Within derived from a Pourbaix diagram (r2SCAN+U, with tabulated energies of ions and oxides), LaCoO3 (lanthanum cobalt oxide) in R-3c is found to have a max. ΔG_pbx per Co atom (pH 14, 0.6 to 1.5 V) of 0.68 eV.
Within derived from a Pourbaix diagram (r2SCAN+U, with tabulated energies of ions and oxides), CuCo2O4 (copper cobaltite) in I4_1/amd is found to have a max. ΔG_pbx per Co atom (pH 14, 0.6 to 1.5 V) of 0.29 eV.